Simulation summary

SrGeNb2O8 (space group C2/m) by HSE12s → theoretical minimum direct band gap 6.269 eV
KRbCa2AsSb (space group P4mm) by PET-OMAD-S (machine-learned potential) → E_f -0.82 eV per atom
VPt (space group Pm-3m) by r2SCAN → E_f -0.40 eV per atom
Ir4P4TeSe3 (space group R3) by PBEsol → effective mass of electrons 0.55 mₑ
cubic gallium mononitride, at 6 GPa by r2SCAN → V/N 11.1 Å3/atom [experimental value: GaN (P63mc) at ambient pressure: volume = 11.52 Å³/atom (diffraction)]
Mo3S4Se2 (space group P3m1), on the lattice of Zr3S4Se2 by r2SCAN → electronic density of states near the Fermi level (within about 0.2 eV) 0.623 states/eV per atom, spin polarization near EF 99.99 %, largest atomic spin magnetic moment 1.894 μB
YPb2 (space group P21/m) by r2SCAN → theoretical band gap Eg 0.00 eV
Ti2RhAl8 (space group P4/mmm) by r2SCAN → electronic density of states near the Fermi level (within about 0.4 eV) 0.422 states/eV per atom
Ga8P3As4Sb (space group Pm) by PBEsol (remark: doubtful: the gap is so narrow that the bands may be inverted) → mh* (harmonic average over directions) 0.111 mₑ
RuAu (space group P4/nmm) by HSE06 → lowest optical phonon frequency at Γ (imaginary shown as negative) 61.54 cm^-1
NbCoNiAl (space group F-43m) by PBEsol → Debye temperature derived from elastic moduli 362.1 K
Ge2Si (space group I41/amd), +2% biaxial strain in the (110) plane, other dimensions held by r2SCAN → strain energy 9.446 meV atom⁻¹, average in-plane stress (tensile positive) 3.502 GPa